First-principles data

formula, symmetry, case, method, remark, depth of the valence band maximum below the vacuum level from DD-RSH-CAM [eV], DD-RSH-CAM electron affinity [eV], experimental value
calcium nitride fluoride (Ca2NF), I41/amd, "(101) slab, atoms: as cut", "DD-RSH-CAM, as a correction to r2SCAN", -, 3.26, -0.33, -
barium metaborate (BaB2O4), Aea2, (010) slab, "DD-RSH-CAM, as a correction to r2SCAN+rVV10", -, 8.61, -0.41, -
Ca2Y2HfSi3O13, P-1, (010) slab, "DD-RSH-CAM, as a correction to r2SCAN+rVV10", -, 8.14, -0.43, -
BiScO4, P2/c, (101) surface, "DD-RSH-CAM, as a correction to r2SCAN+rVV10", about 1.3 eV less on a face of like energy, 8.73, 5.25, -
Cs2BeI4, P21/m, (10-1) surface, "DD-RSH-CAM, as a correction to r2SCAN+rVV10", edges about 0.8 eV deeper on a face of like energy, 6.52, 0.14, -
CsBe2ScAl6V2O18, R-3m, (0001) slab, "DD-RSH-CAM, as a correction to r2SCAN", -, 8.18, 1.43, -
wurtzite ZnO, P63mc, (10-10) surface, "DD-RSH-CAM, as a correction to r2SCAN+rVV10", -, 8.00, 4.06, "ionisation energy 7.82 eV ((10-10) face), electron affinity 4.6 eV (single crystal, (10-10) face, sputtered and annealed, extrapolated to time zero after annealing, ARUPS)"
ordered Sr0.5Ca0.5O2, C2, (100) slab, "DD-RSH-CAM, as a correction to r2SCAN", -, 7.20, -0.53, -